In the lab, ErPO4 (I41/amd) shows a formation enthalpy of -1985 kJ/mol (powder, 298 K, oxide-melt drop solution calorimetry). Calculations on zircon-type erbium phosphate with B3LYP yield a formation energy per atom of -3.28 eV per atom.
In experiments on NiGa (Pm-3m), the formation enthalpy is -89.7 kJ/mol (give or take 0.02, by high-temperature direct synthesis calorimetry). Calculations on B2 NiGa (Pm-3m) with MACE-MPA-0 (a learned potential that was trained on PBE), at its own relaxed structure and not DFT's yield a formation energy per atom of -0.37 eV per atom.
Experimentally, CuF2 (P21/c) has a formation enthalpy of -539.8 kJ/mol (298.15 K, HCl solution calorimetry). Calculations on monoclinic copper(II) fluoride (P21/c) with PBE+D3 yield a formation energy per atom of -1.45 eV per atom.
With r2SCAN+D3, we obtain for calcite-type vanadium borate (R-3c) a formation energy per atom of -2.65 eV per atom.
Calculations on ScCu2 (I4/mmm) with optB86b-vdW yield a formation energy per atom of -0.28 eV per atom.
With revPBE+D3, we obtain for c-zirconium(IV) nitride (I-43d) a formation energy per atom of -1.64 eV per atom.
Experimentally, FeSO4 (phase not stated) has a formation enthalpy of -928.4 kJ/mol (298 K). Calculations on FeSO4 (iron(II) sulfate) (Pnma) with LDA yield a formation energy per atom of -1.45 eV per atom.
Experimentally, K2WO4 (C2/m) has a formation enthalpy of -1580 kJ/mol (monoclinic). Calculations on K2WO4 (dipotassium tungstate) (C2/m) with rev-vdW-DF2 yield a formation energy per atom of -2.33 eV per atom.
Measurements on BiCu3S3 (P212121) find a formation enthalpy of -209.9 kJ/mol, or -0.3108 eV/atom (powder, 298 K, EMF with solid electrolyte). With PBEsol, we obtain for wittichenite BiCu3S3 (remark: it relaxed far from the starting structure) a formation energy per atom of -0.23 eV per atom.
When CePt (Cmcm) is measured, the formation enthalpy is -207.6 kJ/mol (298 K, high temperature calorimetry). Calculations on CePt intermetallic (Cmcm) with BEEF-vdW yield a formation energy per atom of -1.07 eV per atom.
Calculations on CsYCdSe3 (cesium yttrium cadmium selenide) (Cmcm) with vdW-DF3-opt2 yield a formation energy per atom of -1.40 eV per atom.
With optB86b-vdW, we obtain for Ba2GdInTe5 (barium gadolinium indium telluride) (Cmc21) a formation energy per atom of -1.35 eV per atom.
Calculations on orthorhombic lanthanum rhodate with PBE0 yield a formation energy per atom of -2.35 eV per atom.
When PtSn (P63/mmc) is measured, the formation enthalpy is -117.2 kJ/mol (298 K, direct calorimetry). Calculations on NiAs-type PtSn with r2SCAN+rVV10 yield a formation energy per atom of -0.62 eV per atom.
Experiment gives V2O5 (Pmmn) a formation enthalpy of -1551 kJ/mol (orthorhombic, 298 K). With LAK, we obtain for alpha-vanadium(V) oxide (Pmmn) a formation energy per atom of -2.52 eV per atom.
With PBE0, we obtain for rhombohedral perovskite cesium germanium tribromide a formation energy per atom of -1.21 eV per atom.
With B3LYP, we obtain for KInSe2 (potassium indium selenide) (C2/c) a formation energy per atom of -1.10 eV per atom.
Measurements on V5Si3 (I4/mcm) find a formation enthalpy of -94 kcal/mol (298 K). With HSE06+D3, we obtain for V5Si3 (pentavanadium trisilicide) (I4/mcm) a formation energy per atom of -0.77 eV per atom.
Calculations on L21 Pd2ZrSn with revPBE yield a formation energy per atom of -0.71 eV per atom.
With r²SCAN, we obtain for KCu4AsS4 (P21) a formation energy per atom of -0.47 eV per atom.
As measured, NiI2 (R-3m) has a formation enthalpy of -23 kcal/mol (CdCl2 type, 298 K). Calculations on CdCl2-type nickel(II) iodide with BEEF-vdW yield a formation energy per atom of -0.14 eV per atom.
Calculations on RbBi2 (Fd-3m) with PBE0 yield a formation energy per atom of -0.29 eV per atom.
Calculations on B2 ZrIr with PBE0 yield a formation energy per atom of -0.89 eV per atom.
Calculations on CsDyZnTe3 (cesium dysprosium zinc telluride) (Cmcm) with BLYP yield a formation energy per atom of -1.18 eV per atom.